First-principles data

When Sb3AsS3 in R-3m (-0.75% biaxial strain in the (0001) plane) is calculated with rev-vdW-DF2, the cell volume per atom is 25 Å3/atom. We ran PET-OMat-S (machine-learned potential) on OsPd$_{8}$ in I4/mmm and found that its cell volume per atom is 15 Å3/atom. When Co3PdTe8 in C2/m (+1.6% uniaxial strain along [010]) is calculated with PET-OMat-S (machine-learned potential), the cell volume per atom is 24 Å3/atom. We ran PET-OMAD-S (machine-learned potential) on ordered PbSe$_{0.5}$Te$_{0.5}$ in P4/mmm and found that its cell volume per atom is 31 Å3/atom. We ran rev-vdW-DF2 on SnS2 in R-3m (+2.4% uniaxial strain along [1-100]) and found that its cell volume per atom is 24 Å3/atom. When Fe$_{5}$PdNi$_{6}$ in Cmmm (uniaxially strained by -1.5% along [100]) is calculated with PBEsol, the cell volume per atom is 11 Å3/atom. We ran PBEsol on TaW$_{2}$Pb in Ama2 and found that its cell volume per atom is 17 Å3/atom. When Cl (Cmce) is measured, the volume is 27.89 Å³/atom (55 K, diffraction). When Cl (chlorine) in Cmce is calculated with PET-OMAD-S+D3(BJ) (machine-learned potential) (remark: doubtful: it relaxed to a cell whose proportions differ from the given one's by over 8%), the cell volume per atom is 24 Å3/atom. Measurements on V2O5 (Pmmn) find a volume of 12.91 Å³/atom (diffraction). We ran HSE06+D3(BJ) on V$_{2}$O$_{5}$ (vanadium(V) oxide) in P-1 and found that its cell volume per atom is 13 Å3/atom. We ran rev-vdW-DF2 on Mo$_{2}$Sn$_{3}$S$_{6}$Se$_{4}$ in P3m1 and found that its cell volume per atom is 22 Å3/atom. We ran PBEsol on Na$_{2}$HF in P4/mmm and found that its cell volume per atom is 13 Å3/atom. When KZnCoH6 in P312 (at 15 GPa) is calculated with PBEsol, the cell volume per atom is 7 Å3/atom. When Hf$_{4}$Pt$_{3}$Au in Pm is calculated with HSE06, the cell volume per atom is 19 Å3/atom. In the lab, C4H5N2O3P (P21/c) at ambient pressure shows a volume of 10.90 Å³/atom (293 K, diffraction). We ran rVV10 on C$_{4}$H$_{5}$N$_{2}$O$_{3}$P in P2$_{1}$/c (at a pressure of 2 GPa) and found that its cell volume per atom is 9 Å3/atom. We ran PET-OMat-S+D3(BJ) (machine-learned potential) on BiN2F5 in Immm (-1.5% biaxial strain in the (100) plane) and found that its cell volume per atom is 18 Å3/atom. We ran HSE06 on La$_{2}$CdPtO$_{6}$ in R-3 (uniaxially strained by -1.2% along [1-100]) and found that its cell volume per atom is 14 Å3/atom. When V$_{4}$Co$_{5}$P$_{5}$ in I-4 is calculated with PBEsol, the cell volume per atom is 13 Å3/atom. When Cs$_{2}$TaOBr$_{5}$ in I4mm (at a pressure of 4.5 GPa) is calculated with PET-MAD-S 1.6 (machine-learned potential), the cell volume per atom is 28 Å3/atom. When Ta$_{2}$MoAs$_{6}$ in C222 is calculated with PBEsol, the cell volume per atom is 17 Å3/atom. When Li2CuPS4 in I-42m is calculated with MACE-MPA-0 (machine-learned potential), the cell volume per atom is 19 Å3/atom. When ordered Ga$_{0.875}$Al$_{0.125}$Se in P3m1 is calculated with r2SCAN+D3(BJ), the cell volume per atom is 25 Å3/atom. We ran rev-vdW-DF2 on Ge$_{2}$Al$_{2}$S$_{5}$ in P-3m1 and found that its cell volume per atom is 19 Å3/atom. When Pb$_{3}$SnSe$_{4}$ in R-3m is calculated with PET-OMAD-S (machine-learned potential), the cell volume per atom is 28 Å3/atom. Experiment gives unstrained BaZnO2 (P3121) a volume of 16.84 Å³/atom (diffraction). We ran r2SCAN on BaZnO$_{2}$ (barium zincate) in P3$_{1}$21 ((10-10) in-plane biaxial strain of -2.4%) and found that its cell volume per atom is 16 Å3/atom. We ran PBEsol on LaGa$_{6}$Al in P4/mmm and found that its cell volume per atom is 20 Å3/atom. We ran r2SCAN on Ga$_{3}$Al$_{2}$SbN$_{3}$As$_{3}$ in P31m and found that its cell volume per atom is 17 Å3/atom. When ordered Mg$_{0.25}$Cd$_{0.25}$Hg$_{0.5}$Se in Amm2 is calculated with PBEsol, the cell volume per atom is 28 Å3/atom. When FeRh$_{3}$Ni$_{3}$ in I4mm is calculated with r2SCAN (remark: doubtful), the cell volume per atom is 12 Å3/atom. We ran rigid-ion Morse (force field) on Mg$_{2}$NiO$_{3}$ in Immm and found that its cell volume per atom is 9 Å3/atom. We ran LAK on SnSeO5 in C2/c and found that its cell volume per atom is 14 Å3/atom. When PtAl$_{5}$ in P-3m1 is calculated with MACE-MPA-0 (machine-learned potential), the cell volume per atom is 16 Å3/atom. When CuNiO2 in R-3m is calculated with SevenNet-0 (machine-learned potential), the cell volume per atom is 11 Å3/atom.